First-principles data

| Compound | Symmetry | System | Method | Remark | Result | observed |
|---|---|---|---|---|---|---|
| orthorhombic PdAs | Cmc21 | - | vdW-DF2 | - | density of states within about 0.4 eV of the Fermi energy 0.540 states/eV per atom | - |
| WSeTe | - | two-dimensional (2D) nanosheet, +1% biaxial strain in its plane | DFT-PBE | - | calculated direct gap Eg,dir 1.239 eV | - |
| tetragonal WHfSe5 | I4mm | - | DFT-PBE | - | ρ 4.415 g/cm3; average distance from each atom to its closest neighbor 2.421 Å; unit-cell parameter a 6.844 Å; c 12.16 Å; average of the 2 shortest interatomic distances from the Se site 2.483 Å | - |
| orthorhombic NiCo2Ti3Si3 | Amm2 | +3% uniaxial strain along [100] | DFT (r2SCAN) | - | density of states within about 0.2 eV of the Fermi energy 0.605 states/eV per atom | - |
| RbVCl3 | P63/mmc | - | DFT-PBE | without LO-TO splitting | highest-frequency Γ mode without LO–TO splitting 324 1/cm | - |
| CoB | Pnma | at 20 GPa | PET-OMat-S (machine-learned potential) | - | volume per atom 7 Å³ per atom | CoB (Pnma) at ambient pressure: volume 7.86 Å³/atom (diffraction) |
| hexagonal InCd | P-6m2 | - | DFT-PBE | - | E_form 0.0 eV per atom | - |
| cubic Ca3NCl3 | Pm-3m | at 1 GPa | HSE06@PBE | - | calculated band gap Eg 2.7 eV | - |
| cubic perovskite PbCsBr3 | - | - | DFT-PBEsol | - | E_form -1.4 eV per atom | - |
| monoclinic ordered Hf0.5Zr0.25Ti0.25N | C2/m | - | DFT (r2SCAN) | - | shortest bond length from Zr to its first coordination sphere 2.264 Å; longest Zr bond length in the first coordination shell 2.273 Å | - |
| iridarsenite (IrAs2) | P21/c | - | revTPSS | doubtful: it includes the strain energy of another functional's geometry | E_form -0.5 eV per atom | - |
| low quartz (SiO2) | - | - | GW (G0W0@PBE) | - | calculated direct gap Eg,dir 9.185 eV | SiO2 (P42/mnm): optical gap 8.75 eV (single crystal, 290 K, optical absorption threshold) |
| CuAu-ordered Al0.5Ga0.5N | - | - | DFT-PBE | - | me* 0.24 m_e | - |
| cubic SnAg2Au | Fm-3m | - | PET-MAD-S 1.6 (machine-learned potential) | without LO-TO splitting | highest-frequency Γ mode without LO–TO splitting 123 1/cm | - |
| hexagonal ordered Ta0.5Nb0.5C | P-6m2 | at 5 GPa | DFT-PBE | - | volume per atom 13 Å³ per atom | - |
| monoclinic ordered Hf0.625Ti0.375N | C2/m | - | DFT-PBEsol | - | density of states within about 0.4 eV of the Fermi energy 0.362 states/eV per atom | - |
| 1T-SnS2 | - | -1.6% biaxial strain in the (0001) plane | HSE06@PBE | - | calculated band gap Eg 2.1 eV | unstrained SnS2 (P-3m1): band gap 2.34 eV (indirect absorption edge at 5-300 K) |
| β-Si3N4 | - | +0.5% biaxial strain in the (0001) plane | GFN1-xTB (tight binding) | - | volume per atom 11 Å³ per atom | unstrained Si3N4 (P63/m): volume 10.39 Å³/atom (200 K, diffraction) |
| NiCu | P-6m2 | - | DFT-PBE | - | E_form 0.0 eV per atom | - |
| Si | Pm-3m | started as Pm-3m | SCC-DFTB (tight binding) | - | density of states within about 0.4 eV of the Fermi energy 0.483 states/eV per atom | - |
| PbAl2HfO6 | Imm2 | - | DFT (LDA) | - | me* 0.98 m_e | - |
| HfTi2VSi4 | Pmmm | - | PET-OMat-S (machine-learned potential) | - | volume per atom 15 Å³ per atom | - |
| trigonal Zn2Cd4SSe5 | P3m1 | - | MACE-MPA-0 (machine-learned potential) | - | elastic tensor component C44 13.77 GPa; polycrystalline Poisson's ratio ν (Hill average) 0.341; longitudinal sound speed in the polycrystalline material 3.650 km/s; S-wave velocity of the polycrystalline material 1.794 km/s; ΘD (elastic) 199.2 K | - |
| NaLiSiH6 | F-43m | - | DFT-PBEsol | - | me* 0.47 m_e | - |
| tetragonal PbSi4C5 | I-4 | - | SevenNet-l3i5 (machine-learned potential) | - | elastic tensor component C44 152.3 GPa; polycrystalline Poisson's ratio ν (Hill average) 0.244; longitudinal sound speed in the polycrystalline material 7.804 km/s; S-wave velocity of the polycrystalline material 4.542 km/s; ΘD (elastic) 660.9 K | - |
| trigonal Tl2As2SnS6 | P-3 | +1.2% biaxial strain in the (0001) plane | DFT-PBE | - | ΔE vs. the undeformed cell 2.073 meV atom⁻¹; ⟨σ∥⟩ (tension positive) 1.053 GPa; hole eff. mass (directional harmonic avg.) 1.526 m_e | - |
| Fe2Co2PdNi3 | Pmm2 | - | DFT (r2SCAN) | - | magnetic moment 1.5 μB/atom | - |
| ScGe2SbTe5 | P3m1 | -2% biaxial strain in the (0001) plane | rev-vdW-DF2 | - | calculated band gap Eg 0.3 eV | - |
| PtPdSe4 | P21/c | +1% uniaxial strain along [001] | rev-vdW-DF2 | doubtful: the gap is so narrow that the bands may be crossed or inverted | calculated direct gap Eg,dir 0.365 eV | - |
| SnS | - | two-dimensional (2D) nanosheet | DFT (LDA) | - | ionization potential 4.8 eV | - |
| monoclinic SnNiCu2 | Pm | +1% uniaxial strain along [100] | DFT-PBEsol | - | density of states within about 0.2 eV of the Fermi energy 0.445 states/eV per atom; ΔE vs. the undeformed cell 0.412 meV atom⁻¹; uniaxial stress σ (positive in tension) 1.091 GPa | - |
| orthorhombic GeSiCSn | Pmm2 | at 10 GPa | RPBE | - | density of states within about 0.2 eV of the Fermi energy 0.250 states/eV per atom; average electron speed at the Fermi level 8.803 10⁵ m/s | - |